Simulation summary

AgIrS2 (R-3m); r2SCAN; cell volume per atom 19.7 Å³/atom
CsBi2F7 (Cmmm), +0.75% uniaxial strain along [001]; r2SCAN; cell volume per atom 19.7 Å³/atom
BaCuP (P-6m2); PET-OMAD-S (machine-learned potential); cell volume per atom 22.5 Å³/atom
Y2GeC (R-3m); r2SCAN; cell volume per atom 20.8 Å³/atom
Ta2WCu (Fm-3m); EAM (force field); cell volume per atom 16.2 Å³/atom
MgAg2Al2 (C2/m), +3.6% biaxial strain in the (001) plane; PBEsol; cell volume per atom 17.7 Å³/atom
Sc2PbTiO6 (R3), +2.4% biaxial strain in the (0001) plane; MACE-MPA-0 (machine-learned potential); cell volume per atom 13.2 Å³/atom
Hf2N (P42/mnm); r2SCAN+SOC; cell volume per atom 15.3 Å³/atom
Ga2Al2As2PSb (P2); TPSSh; cell volume per atom 23.8 Å³/atom
Tl4ICl3 (Cm); r2SCAN+rVV10; cell volume per atom 31.9 Å³/atom
Ba2CoSi (R3m); PBEsol; cell volume per atom 31.7 Å³/atom
hexagonal WSi2; HISS; cell volume per atom 13.1 Å³/atom; vs observed: WSi2 (I4/mmm): volume = 13.48 Å³/atom (diffraction)
Mg3Sc6HfTi2 (Cmmm); HSE06; cell volume per atom 22.7 Å³/atom
Sc2Ru3Al (Cmmm); OFR2; cell volume per atom 15.1 Å³/atom
TaZrCN (R3m); r2SCAN+SOC; cell volume per atom 11.7 Å³/atom
GeSe2O6 (P21/c), +1% biaxial strain in the (100) plane; r2SCAN; cell volume per atom 14.4 Å³/atom
MgCu3B (Amm2); HISS; cell volume per atom 12.7 Å³/atom
TiNbGa2 (P4/mmm); r2SCAN+D3(BJ); cell volume per atom 15.5 Å³/atom
hexagonal diamond Si; Tersoff (force field); cell volume per atom 20.0 Å³/atom; vs observed: Si (Fd-3m): volume = 20.02 Å³/atom (diffraction)
CsCdBi (P4/nmm); SevenNet-0 (machine-learned potential) (remark: doubtful: it relaxed to a cell whose proportions differ from the given one's by over 8%); cell volume per atom 42.1 Å³/atom
Ca2PtO4 (Cmmm); PBEsol; cell volume per atom 14.2 Å³/atom
PdTe2 (P-3m1); HSE06; cell volume per atom 24.4 Å³/atom; vs observed: volume = 23.90 Å³/atom (113 K, diffraction)
Pb2CdS3 (Immm); SevenNet-l3i5 (machine-learned potential); cell volume per atom 24.9 Å³/atom
MgCuO2 (Cmme); r2SCAN+rVV10; cell volume per atom 9.3 Å³/atom
TlScF6 (R-3), at 20 GPa; HISS; cell volume per atom 11.4 Å³/atom
BaTiO3 (R-3); r2SCAN; cell volume per atom 14.4 Å³/atom; vs observed: BaTiO3 (R3m): volume = 12.83 Å³/atom (diffraction)
In3GaPAs3 (Amm2); SOGGA11; cell volume per atom 26.7 Å³/atom
FrCdI2Cl (P4/mmm); HSE06; cell volume per atom 38.8 Å³/atom
ZrTaN (P4/nmm); r2SCAN; cell volume per atom 14.5 Å³/atom
Cd2HgSe3 (Cc); revPBE0; cell volume per atom 29.7 Å³/atom
Ti6CuRu2Zn3 (Cmmm); HSE06; cell volume per atom 14.8 Å³/atom
TaNb2Au6Pb3 (Cmmm); LDA; cell volume per atom 19.1 Å³/atom